| Compound | Symmetry | Case | measured | Theory | Computed electronic band gap [eV] |
|---|---|---|---|---|---|
| mercury(II) oxide (HgO) | Imm2 | - | HgO (Pnma): band gap = 2.2 eV (at an unstated temperature) | PBE+D4 | 0.19 |
| NaCl-type barium sulfide | - | - | band gap = 3.88 eV | GW (G₀W₀@PBE) | 3.38 |
| HfWCN | R3m | - | - | PBEsol | 0.00 |
| Al2InGaTeSe3 | - | 2D sheet, both in-plane lattice constants changed by -2% | - | PBE | 1.68 |